DFT results

We ran r2SCAN with spin–orbit coupling on Al3GaO6 (R-3, No. 148) and found that its bandgap (r2SCAN, SOC included) is 5.82 eV. In experiments on Al3GaO6 (alloy, R-3c), the band gap is 7.88 eV (film, XPS energy-loss onset).
When F6KRb2Sn (R-3m, No. 166) is calculated with r2SCAN, the hull distance is 84 meV atom⁻¹, the atomization energy per atom is 3.90 eV atom⁻¹, the density ρ is 3.49 g/cc and the formation energy per atom including spin-orbit coupling is -2.812 eV atom⁻¹.